## intermetallic URhIn in P$\bar{6}$2m, +0.5% biaxial strain parallel to (0001)
DFT (PBEsol) results
unit-cell parameter a: 7.156 Å
length of lattice vector c: 4.081 Å
D$_{calc}$: 12.55 g/cm3
average nearest-neighbour interatomic distance: 2.798 Å
shortest U–neighbor distance in the first coordination shell: 2.962 Å
maximum first-shell U–neighbour separation r$_{max}$: 3.308 Å

## intermetallic FeAl$_2$ in Fddd
DFT (PBEsol) results
unit-cell parameter a: 4.599 Å
b-axis length: 7.702 Å
length of lattice vector c: 8.510 Å
D$_{calc}$: 4.839 g/cm3
average nearest-neighbour interatomic distance: 2.487 Å

## intermetallic NbRuCo$_4$ in F$\bar{4}$3m, +1.5% biaxial strain parallel to (111)
DFT (PBEsol) results
unit-cell parameter a: 6.620 Å
D$_{calc}$: 9.842 g/cm3
average nearest-neighbour interatomic distance: 2.447 Å
shortest Co–neighbor distance in the first coordination shell: 2.313 Å
maximum first-shell Co–neighbour separation r$_{max}$: 2.376 Å
ε$_{zz}$ (z normal to the (111) plane): -1.232 %

## intermetallic RhNiCuIn$_2$ in P3m1, at a pressure of 3 GPa
DFT (PBEsol) results
unit-cell parameter a: 4.236 Å
length of lattice vector c: 5.153 Å
D$_{calc}$: 9.430 g/cm3
average nearest-neighbour interatomic distance: 2.512 Å
d$_{avg}$ (In site to first-shell neighbours): 2.690 Å

## Co3Zn2Ge in P-3m1
r2SCAN meta-GGA results
unit-cell parameter a: 4.004 Å
length of lattice vector c: 4.927 Å
D$_{calc}$: 9.230 g/cm3
average nearest-neighbour interatomic distance: 2.428 Å

## intermetallic Co$_2$Pt$_3$Ni$_2$ in I4mm
DFT (PBEsol) results
unit-cell parameter a: 2.656 Å
length of lattice vector c: 24.94 Å
D$_{calc}$: 15.49 g/cm3
average nearest-neighbour interatomic distance: 2.531 Å

## Nb2Sn2S7Se in P3m1
r2SCAN+rVV10 results
unit-cell parameter a: 3.541 Å
length of lattice vector c: 23.92 Å
D$_{calc}$: 4.647 g/cm3
average nearest-neighbour interatomic distance: 2.532 Å

## ordered Sn$_{0.2}$Si$_{0.8}$ in I$\bar{4}$m2, +2% biaxial strain parallel to (001)
r2SCAN meta-GGA results
unit-cell parameter a: 4.076 Å
length of lattice vector c: 28.00 Å
D$_{calc}$: 3.300 g/cm3
average nearest-neighbour interatomic distance: 2.442 Å
shortest Sn–neighbor distance in the first coordination shell: 2.570 Å
maximum first-shell Sn–neighbour separation r$_{max}$: 2.570 Å

## Ca2Ge3O8 in C2/m
HSE06 hybrid DFT results
unit-cell parameter a: 11.16 Å
b-axis length: 5.882 Å
length of lattice vector c: 4.920 Å
D$_{calc}$: 4.667 g/cm3
average nearest-neighbour interatomic distance: 1.935 Å
angle between the a and c axes of the conventional cell: 110.2 degrees

## TiWCo5RuAl4 in Pmmm
DFT (PBEsol) results
unit-cell parameter a: 2.926 Å
b-axis length: 4.135 Å
length of lattice vector c: 12.20 Å
D$_{calc}$: 8.270 g/cm3
average nearest-neighbour interatomic distance: 2.484 Å

## Fe7Ga3 in C2/m
r2SCAN meta-GGA results
unit-cell parameter a: 13.24 Å
b-axis length: 3.655 Å
length of lattice vector c: 5.200 Å
D$_{calc}$: 8.096 g/cm3
average nearest-neighbour interatomic distance: 2.549 Å
angle between the a and c axes of the conventional cell: 102.1 degrees

## wurtzite-kesterite copper zinc silicon sulfide, -4.5% biaxial strain parallel to (001)
HSE06 hybrid DFT results
unit-cell parameter a: 5.865 Å
b-axis length: 6.119 Å
length of lattice vector c: 9.759 Å
D$_{calc}$: 4.131 g/cm3
average nearest-neighbour interatomic distance: 2.177 Å
shortest S–neighbor distance in the first coordination shell: 2.110 Å
experimental value: Cu2ZnSiS4 (Pc): a = 6.134 Å (synchrotron powder X-ray diffraction, on the paper's own axes); unstrained Cu2ZnSiS4 (orthorhombic, Pmn21): density = 3.964 g/cm³ (calculated from X-ray cell)